| Compound | Symmetry | System | Functional | Remark | Result | expt. |
|---|---|---|---|---|---|---|
| anatase HfO2 | - | - | TASK | - | calculated direct gap Eg,dir 6.181 eV | HfO2 (phase not stated): smallest direct gap = 5.9 eV |
| P | P2/m | +1% uniaxial strain along [010] | r2SCAN+D3(BJ) | - | lattice constant a 4.451 Å; b-axis length 3.321 Å; lattice parameter c 5.563 Å; ρ_calc 2.578 g cm⁻³; mean nearest-neighbour (NN) spacing 2.216 Å; d_min(P–first shell) 2.216 Å | unstrained P (white, I-43m): density = 1.8 g/cm³ (298 K) |
| ordered Mo0.5W0.5Ge2 | Cmmm | - | DFT-r2SCAN | - | ρ_calc 10.49 g cm⁻³; mean nearest-neighbour (NN) spacing 2.664 Å; average distance d_avg from W to the 10 nearest atoms 2.711 Å; average distance d_avg from Mo to the 10 nearest atoms 2.710 Å | - |
| Sn2Ge4SiC | Fmm2 | - | rSCAN | - | calculated bandgap 0.0 eV | - |
| HgCu2GeSe2Te2 | Fmm2 | +0.8% (010) biaxial strain | DFT (LDA) | - | atomic volume 25 Å³/atom | - |
| Al2GaB2N5 | R3m | -0.75% (0001) biaxial strain | PET-OMat-S (machine-learned potential) | - | energy relative to the unstrained structure 1.720 meV/atom; average in-plane stress (σxx + σyy)/2 (tensile > 0) -3.997 GPa | - |
| NbScLaNaO6 | R3 | - | optB88-vdW | - | atomic volume 14 Å³/atom | - |
| MgCa2Te3 | P-3m1 | - | WC | - | CBM effective mass 0.39 m_e | - |
| zinc-blende HgTe | - | ε_[111] = +3%, uniaxial | DFT-HSE06 | - | calculated bandgap 0.0 eV | unstrained HgTe (F-43m): band gap = 0 eV (a semimetal, at an unstated temperature) |
| Li2NaP | R3m | - | DFT-r2SCAN | - | E_form -0.6 eV per atom | - |
| half-Heusler PtHfGe | F-43m | ε = +3.6% along [001], all other strain components zero | DFT-r2SCAN | without LO-TO splitting | highest phonon wavenumber at q = 0 (without LO–TO splitting) 172 cm-1 | - |
| CsO3Br | R3m | - | DFT-HSE06 | - | lattice constant a 6.566 Å; lattice parameter c 8.499 Å; ρ_calc 4.095 g cm⁻³; mean nearest-neighbour (NN) spacing 1.973 Å | a = 6.506, c = 8.23 Å (hexagonal) |